compound; space group; case; theory; remark; result; expt.
Au3Cu5Sn8; No. 10; Ga_Sn (site 3 of 4), dopant: Ga, 6.25%; DFT-r2SCAN; -; DOS near EF (about ±0.4 eV) 0.324 states/eV per atom; -
beta-silver(I) telluride; -; (010) facet, 4.5 Å thick film; DFT-PBE; -; specific surface energy 0.2 J/m²; -
BiSbSe2Te; No. 166; two-dimensional crystal, 3L; PBE+D3(BJ); -; "average nearest-neighbor distance 2.904 Å; separation of the outermost nuclei along the surface normal 26.47 Å; average interlayer spacing 9.629 Å"; -
LaMnSi2; Cmcm; (001) surface, 8.0 Å film; r2SCAN+rVV10; doubtful: it includes the strain energy of another functional's geometry; specific surface energy 1.5 J/m²; -
Mg6SbAs3; R-3m; -; PET-OMat-S (machine-learned potential); -; Debye characteristic temperature from elastic data 325.6 K; -
HfZr2S6; No. 164; (11-20) facet, 7.0 Å thick film; DFT (LDA); -; "average nearest-neighbor distance 2.447 Å; geometric slab thickness excluding atomic radii 6.499 Å; shortest nearest-neighbor distance 2.404 Å"; -
Sr2ZrTiO6; No. 225; -; rigid-ion Morse (force field); -; mean atomic volume 13 Å³/atom; -
InGaP2; P3m1; (11-20) surface, 6.0 Å film; DFT-r2SCAN; -; calculated minimum direct band gap 1.610 eV; bulk InGaP2 (alloy, F-43m): band gap = 1.9 eV (295 K)
Li2AuNiO4; I-4m2; -; MACE-MPA-0 (machine-learned potential); -; mean atomic volume 10 Å³/atom; -
w-boron nitride; -; C_N, substituted fraction x = 1/18; DFT-PBE; doubtful: it includes the strain energy of another functional's geometry; substitutional energy 4.2 eV; -
diamond cubic Si; Fd-3m; neutral H interstitial, 32-atom cell, from the pure elements; PET-OMat-S (machine-learned potential); -; E_form 1.4 eV; -
Cs3Rb5Pb2Cl12; No. 155; -; PW91; -; calculated bandgap 4.4 eV; -